Calculated properties

formula	space group	case	functional	remark	result	measured
KNa2Au3AsP	P1	-	PET-OMat-S (machine-learned potential)	-	modulus of rigidity (Hill average) 8.52 GPa; isotropic Young's modulus in the Voigt–Reuss–Hill (VRH) scheme 23.18 GPa; maximum phonon frequency at Γ (simulation cell) 333.6 cm^-1; configurational energy (R3m ordering taken as zero) 0.911 meV/atom; ν (Hill average) 0.361; longitudinal wave velocity of the polycrystalline aggregate 2.431 km s⁻¹	-
CIN	R3m	at a pressure of 4 GPa	r2SCAN+D3(BJ)	-	computed energy gap 4.2 eV	-
PbBiTe3	P-31m	using the GeBiTe3 cell parameters	r2SCAN+D3(BJ)	-	mean NN distance 2.901 Å; mean bond length between the Pb site and its 4 nearest neighbours 2.846 Å	-
Ga4AlInN6	Cmmm	+0.8% axial strain in the [001] direction	DFT-r2SCAN	-	lowest ω_opt(Γ) (< 0 if imaginary) 61.48 cm^-1	-
Al4W5	I4/mmm	-	MACE-MPA-0 (machine-learned potential)	doubtful: the cell is unstable against strain in DFT	elastic tensor component C11 217.9 GPa; elastic tensor component C12 258.9 GPa; elastic tensor component C13 188.4 GPa; elastic tensor component C33 312.3 GPa; elastic tensor component C44 97.49 GPa	-
Ni5SnP	P4/mmm	-	DFT-r2SCAN	-	average volume per atom 12 Å3/atom	-
CdSr2MoO5	Immm	-	DFT (LDA)	-	average volume per atom 15 Å3/atom	-
CoAuCu4Sn6	P-3m1	-	MACE-MPA-0 (machine-learned potential)	-	lowest ω_opt(Γ) (< 0 if imaginary) 37.70 cm^-1	-
PdCdIn4	P4/mmm	-	DFT-HSE06	-	computed energy gap 0.0 eV	-
matlockite-type BaFI	-	-	DFT-PBEsol	doubtful	hole conductivity effective mass (directional harmonic mean) 0.855 m0	-
Ta3Nb2Al6	Cmmm	-	DFT-PBEsol	-	ΔE_f -0.2 eV per atom	-
MnRhNiIn	Pmmm	-	WC	-	electronic density of states near the Fermi level (within about 0.2 eV) 0.409 states/eV per atom; average Fermi velocity 4.409 10⁵ m/s; degree of spin polarisation around E_F -6.51 %; maximum local spin moment 3.641 μB	-
MoZn5	P-62m	-	PBEsol+SOC	-	electronic density of states near the Fermi level (within about 0.2 eV) 0.474 states/eV per atom	-
α-PbO	-	-	DFT (LDA)	-	average volume per atom 19 Å3/atom	volume = 19.83 Å³/atom (295 K, diffraction)
MgCdZn2Te4	I-4m2	-	DFT-PBEsol	-	ΔE_f -0.3 eV per atom	-
Cr2B	Fddd	+1.2% biaxial strain in the (001) plane	DFT-r2SCAN	-	lattice parameter a 4.240 Å; b 7.381 Å; lattice parameter c 14.41 Å; D_calc 6.762 g/cc; mean NN distance 2.170 Å; smallest first-neighbour distance of boron 2.128 Å	Cr2B (Fddd): a = 4.261, b = 7.402, c = 14.704 Å (powder, X-ray diffraction, on the paper's own axes); unstrained Cr2B (orthorhombic, Fddd): density = 6.53 g/cm³ (calculated from the unit cell)